InAgHf₂O₆ (space group No. 121) was studied in SevenNet-0 (machine-learned potential) (remark: without LO-TO splitting), where its highest zone-center phonon frequency equals 813 cm⁻¹.
Within DFT (PBE), ZrN (space group Fm-3m) (on the lattice of TiN) (remark: without LO-TO splitting) is found to have a highest zone-center phonon frequency of 714 cm⁻¹.
tiemannite (HgSe) (-0.75% biaxial strain parallel to (001)) was studied in DFT-LDA (remark: without LO-TO splitting), where its highest zone-center phonon frequency equals 136 cm⁻¹. When unstrained HgSe (F-43m) is measured, the highest zone-centre phonon is 133 cm⁻¹ (90 K, Raman scattering).
Cu₂O (space group No. 224) (+0.8% biaxial strain parallel to (001)) was studied in CHGNet 0.3.0 (machine-learned potential) (remark: without LO-TO splitting), where its highest zone-center phonon frequency equals 528 cm⁻¹. Experiment gives unstrained Cu2O (cuprite, Pn-3m) a highest zone-centre phonon of 605 cm⁻¹ (single crystal, infrared reflectance with Kramers-Kronig transformation).
Within DFT-LDA, HgPbSTe (space group No. 160) (lattice fixed to that of CdPbSTe) (remark: without LO-TO splitting) is found to have a highest zone-center phonon frequency of 187 cm⁻¹.
Within DFT (PBE), ordered Cd₀.₅Hg₀.₅S₀.₇₅Se₀.₂₅ (space group No. 156) ((101̄0)-plane biaxial strain: +2%, cell clamped out of plane) (remark: without LO-TO splitting) is found to have a highest zone-center phonon frequency of 255 cm⁻¹.
cubic Laves phase ZrNi₂ was studied in PET-MAD-S 1.6 (machine-learned potential) (remark: without LO-TO splitting), where its highest zone-center phonon frequency equals 311 cm⁻¹.
open-framework Si (Si24) (-2.25% biaxial strain parallel to (001)) was studied in r2SCAN meta-GGA (remark: without LO-TO splitting), where its highest zone-center phonon frequency equals 564 cm⁻¹. As measured, unstrained Si (Fd-3m) has a highest zone-centre phonon of 520 cm⁻¹ (Raman scattering).